DFT results

AlB2-type yttrium diboride (space group P6/mmm), 8 GPa
functional: DFT (PBEsol)
bulk modulus B: 202 GPa

HfPtSi (space group F-43m)
functional: RPBE
bulk modulus B: 154 GPa

orthorhombic ferrous disulfide
functional: DFT (PBEsol)
bulk modulus B: 174 GPa
measured: bulk modulus = 146.5 GPa (marcasite, 298 K, DAC XRD compression)

AgAl6 (space group R-3)
functional: EAM (force field)
bulk modulus B: 89 GPa

platinum (Pt) (space group Fm-3m)
functional: DFT (PBE)
bulk modulus B: 250 GPa
measured: bulk modulus = 282.7 GPa (298 K)

NbZr2CN2 (space group I4mm)
functional: MACE-MPA-0 (machine-learned potential)
bulk modulus B: 264 GPa

Cr3W (space group Fm-3m)
functional: DFT (PBEsol)
bulk modulus B: 288 GPa

rock-salt scandium monoarsenide (space group Fm-3m)
functional: r2SCAN meta-GGA
bulk modulus B: 92 GPa

zinc-blende SnC (space group F-43m)
functional: DFT (PBEsol)
bulk modulus B: 135 GPa

B2 CaPd
functional: r2SCAN meta-GGA
bulk modulus B: 61 GPa

B20 cobalt monosilicide (space group P2_13)
functional: DFT (PBEsol)
bulk modulus B: 242 GPa
measured: bulk modulus = 207 GPa

CaMg2Bi2 (space group P-3m1), 4 GPa
functional: PET-OMAD-S (machine-learned potential)
bulk modulus B: 52 GPa
measured: CaMg2Bi2 (P-3m1) at ambient pressure: bulk modulus = 36 GPa (resonant ultrasound spectroscopy)

fcc technetium
functional: SevenNet-l3i5 (machine-learned potential)
bulk modulus B: 294 GPa
measured: Tc (P63/mmc): bulk modulus = 281 GPa

Ti2Ag (space group I4/mmm)
functional: PET-OMAD-S (machine-learned potential)
bulk modulus B: 104 GPa

magnesium germanium nitride (MgGeN2) (space group R-3m)
functional: PET-OMAD-S (machine-learned potential)
bulk modulus B: 193 GPa

Ga2AlP2As (space group Cm)
functional: PET-OMat-S+D3(BJ) (machine-learned potential)
bulk modulus B: 78 GPa

Au2Bi (space group Fd-3m), at 6 GPa
functional: DFT (PBEsol)
bulk modulus B: 154 GPa

LiNi2Si (space group Fm-3m)
functional: PET-OMat-S (machine-learned potential)
bulk modulus B: 154 GPa

KO3Br (space group R3m)
functional: DFT (PBEsol)
bulk modulus B: 20 GPa
measured: bulk modulus = 18.8 GPa (powder, high-pressure X-ray diffraction)

TiMo2Pt (space group P42/mmc)
functional: PET-MAD-S 1.6 (machine-learned potential)
bulk modulus B: 206 GPa

ordered Hf0.5Ti0.5B (space group P4/mmm)
functional: DFT (PBEsol)
bulk modulus B: 178 GPa

fcc iridium (space group Fm-3m), 4 GPa
functional: DFT (PBEsol)
bulk modulus B: 410 GPa
measured: Ir (fcc, Fm-3m) at ambient pressure: bulk modulus = 355 GPa

ordered GaSb0.25P0.75 (space group P-43m)
functional: PET-OMAD-S (machine-learned potential)
bulk modulus B: 69 GPa

TiTaNb2N4 (space group P4mm)
functional: PET-OMat-S (machine-learned potential)
bulk modulus B: 289 GPa

Hf2TaC2N (space group P-3m1)
functional: DFT (PBEsol)
bulk modulus B: 293 GPa

aluminium (Al) (space group Fm-3m)
functional: DFT (PBE)
bulk modulus B: 79 GPa
measured: bulk modulus = 70 GPa (typical value)

cubic perovskite potassium trifluoromagnesate
functional: PET-OMAD-S (machine-learned potential)
bulk modulus B: 72 GPa
measured: bulk modulus = 75.1 GPa (adiabatic)

dicalcium plumbide (Ca2Pb) (space group Fm-3m)
functional: PET-OMAD-S (machine-learned potential)
bulk modulus B: 27 GPa

ordered Sn0.5Ge0.5O2 (space group I4_1md)
functional: PET-OMAD-S (machine-learned potential)
bulk modulus B: 198 GPa

Nb3Sb (space group Pm-3n)
functional: DFT (PBEsol)
bulk modulus B: 189 GPa

Sc2Fe (space group I4/mcm)
functional: PET-OMAD-S (machine-learned potential)
bulk modulus B: 88 GPa

Ti3BPb (space group Pm-3m)
functional: DFT (PBEsol)
bulk modulus B: 133 GPa